{"compound": "Mg4CdTe5", "space_group": "R3m", "method": "PET-MAD-S 1.6 (machine-learned potential)", "volume per atom [Å^3/atom]": 34.0}
{"compound": "Ce2Ni2Al3Si5", "space_group": "Cm", "method": "HSE06", "volume per atom [Å^3/atom]": 16.1}
{"compound": "rhombohedral Ca2In4O9Sr", "space_group": "R32, No. 155", "method": "SevenNet-0+D3(BJ) (machine-learned potential)", "volume per atom [Å^3/atom]": 14.3}
{"compound": "KRh2P2", "space_group": "I4/mmm", "expt.": "volume = 19.59 Å³/atom (diffraction)", "method": "SevenNet-0 (machine-learned potential)", "volume per atom [Å^3/atom]": 20.8}